Simulation summary

PtPdK$_{2}$RbCsTe$_{4}$ in P1, No. 1 | HSE06 (remark: doubtful) | effective mass of electrons: 0.49 m_e
In2Ga6Se7S in Cm, sheet, 2 layers | HISS (remark: doubtful) | ionisation energy: 6.33 eV
Rh$_{2}$YAs$_{2}$ in P4/nmm, No. 129, (100) slab, d$_{slab}$ = 4.2 Å | MS1 | work function φ: 4.23 eV
ZnRhSr in P4/nmm, No. 129, (100) slab, d$_{slab}$ = 6.7 Å | GGA-PBEsol | work function φ: 3.29 eV
ordered In$_{0.625}$Al$_{0.375}$As in R3m, No. 160, Si$_\text{Al}$ defect (site 1 of 3), substitution level 1/9 | GGA-PBEsol (remark: doubtful: it relaxed to a cell whose proportions differ from the given one's by over 8%) | total magnetic moment per cell: 0.375 μB | highest spin magnetic moment among all atomic sites: 0.061 μB
AgBa$_{2}$O$_{6}$I in R-3, No. 148, V$_\text{Ag}^{×}$ defect, supercell of 40 atoms | r²SCAN | average outward displacement of the defect's nearest neighbors: -0.003 Å | maximum atomic displacement in the host lattice: 0.141 Å
InCuAg$_{4}$ in P4/mmm, No. 123 | GGA-PBEsol | elastic tensor component C$_{33}$: 115.2 GPa | elastic tensor component C$_{44}$: 39.79 GPa | Poisson's ratio (Voigt–Reuss–Hill average): 0.404 | longitudinal sound velocity v$_{l}$ (polycrystalline): 3.663 km/s | transverse wave speed c$_{T}$ in a polycrystalline solid: 1.470 km/s | θ$_{D}$ from the mean sound velocity: 194.1 K
ordered Cd$_{0.5}$Zn$_{0.5}$I$_{2}$ in P-4m2, No. 115, Cu$_\text{Zn}$ defect, substitution level 1/4 | r2SCAN+D3(BJ) (remark: doubtful) | total magnetic moment per cell: 0.333 μB | highest spin magnetic moment among all atomic sites: 0.129 μB
CuY$_{3}$ in P4/mmm, No. 123, (110) slab, d$_{slab}$ = 7.3 Å | GGA-PBEsol | surface energy σ: 1.06 J/m2
Fe2Rh8Zn2SnPb3 in I4/mmm | BEEF-vdW | DOS near E$_{F}$ (about ±0.4 eV): 0.631 states/eV per atom | spin polarization ratio near the Fermi energy: -51.06 % | highest spin magnetic moment among all atomic sites: 3.085 μB
scheelite-type lutetium vanadate in I4$_{1}$/a, No. 88, Se$_\text{O}$ defect, 6.25% Se doping | HSE06 | theoretical max. energy gap near E$_{F}$: 2.274 eV | theoretical gap between the highest occupied and lowest unoccupied levels: 2.274 eV; vs measured: LuVO4 (I41/amd): optical gap 3.76 eV (at an unstated temperature, by optical absorption, on a single crystal)
Ag$_{2}$YLaCa$_{2}$Te$_{6}$ in C2/m, No. 12 | MACE-MPA-0 (machine-learned potential) | polycrystalline shear modulus in the Voigt-Reuss-Hill approximation: 15.17 GPa | E$_{Hill}$: 39.61 GPa | highest phonon frequency at q = 0 for the cell used in the calculation: 150.4 cm^-1 | E$_{mix}$ (ref. CaLaAgTe$_{3}$ and CaYAgTe$_{3}$, both Cmcm): 1.073 meV per atom | Poisson's ratio (Voigt–Reuss–Hill average): 0.306 | longitudinal sound velocity v$_{l}$ (polycrystalline): 3.064 km/s
WV$_{2}$ZrN$_{2}$ in Pmma, No. 51 | GGA-PBEsol | atomic volume: 11.6 Å^3/atom
TaMo, (001) film, about 11 Å thick ({110} on the underlying cubic axes), with Ti for the outermost Ta | HLE17 | work function φ: 4.67 eV
Sc4FeCo3 in I4/mmm, (100) surface, 10.8 Å film | HISS | DOS near E$_{F}$ (about ±0.2 eV): 0.313 states/eV per atom | spin polarization ratio near the Fermi energy: -2.83 % | highest spin magnetic moment among all atomic sites: 2.933 μB
Zr5N5O2 in C2/m, neutral N vacancy (5-fold site), 36-atom cell, from the pure elements | r²SCAN | E$_{form}$: 3.65 eV